DFT results

Ca2ZrTiO6 (P4mm) by MACE-MPA-0 (machine-learned potential) (remark: doubtful: it relaxed to a cell whose proportions differ from the given one's by over 8%; without LO-TO splitting) -> ω_max(Γ) 758 cm⁻¹
L12 PdPt₃ by PET-OMat-S (machine-learned potential) (remark: without LO-TO splitting) -> ω_max(Γ) 195 cm⁻¹
rock-salt ScN, with the lattice vectors of HfN by PBE (remark: without LO-TO splitting) -> ω_max(Γ) 262 cm⁻¹ [observed: ScN (Fm-3m): highest zone-centre phonon 340.7 cm⁻¹ (film, spectroscopic ellipsometry)]
GaAl₂PAs₂ (Cm) by PET-OMat-S (machine-learned potential) (remark: without LO-TO splitting) -> ω_max(Γ) 407 cm⁻¹
Cd3Hg3Zn2Se8 (Cmm2), +2.4% biaxial strain in the (001) plane by Stillinger-Weber (force field) (remark: without LO-TO splitting) -> ω_max(Γ) 291 cm⁻¹
SiSn (R3̄m), biaxially strained by -1% in the (112̄0) plane by PBEsol (remark: without LO-TO splitting) -> ω_max(Γ) 455 cm⁻¹
diamond-cubic Sn, pressure: 6 GPa by LDA (remark: without LO-TO splitting) -> ω_max(Γ) 215 cm⁻¹ [observed: Sn (diamond cubic (alpha-Sn), Fd-3m): highest zone-centre phonon 198 cm⁻¹ (film, 300 K, Raman spectroscopy)]
Li₂SnMoO₆ (R3) by CHGNet 0.3.0 (machine-learned potential) (remark: without LO-TO splitting) -> ω_max(Γ) 684 cm⁻¹
O3-NaCrO2 (R-3m) by MACE-MPA-0 (machine-learned potential) (remark: not the ground state; without LO-TO splitting) -> ω_max(Γ) 497 cm⁻¹
Ga3PAsSb (Imm2) by SevenNet-0 (machine-learned potential) (remark: without LO-TO splitting) -> ω_max(Γ) 311 cm⁻¹
cubic La2O3 (Ia-3), +2.4% biaxial strain in the (111) plane by PBEsol (remark: without LO-TO splitting) -> ω_max(Γ) 503 cm⁻¹ [observed: unstrained La2O3 (P-3m1): highest zone-centre phonon 408 cm⁻¹ (single crystal, Raman spectroscopy)]
ScGaAl₂Sb₄ (Cm) by PET-MAD-S 1.6 (machine-learned potential) (remark: without LO-TO splitting) -> ω_max(Γ) 308 cm⁻¹